Simulation summary

compound & space group & case & functional & remark & calculated lowest direct bandgap [eV] & experiment \\
\hline
SrGeBr6 & Fm-3m, cubic & - & rev-vdW-DF2 & doubtful: the gap is so narrow that the bands may be crossed or inverted & 0.038 & - \\
GeSb2Te4 & - & isolated sheet & PBEsol & - & 0.521 & - \\
Ca3SiO & Imma, orthorhombic & - & HSEsol & - & 0.554 & band gap 0.87 eV (powder, diffuse reflectance) \\
ZrO2 & P4_2/nmc, tetragonal & - & HSE06 & - & 5.832 & ZrO2 (tetragonal, P42/nmc): smallest direct gap 5.87 eV (film, nanostructure, 5 nm layers in Al2O3 nanolaminate, Al2O3 absorption subtracted, optical transmission and reflection) \\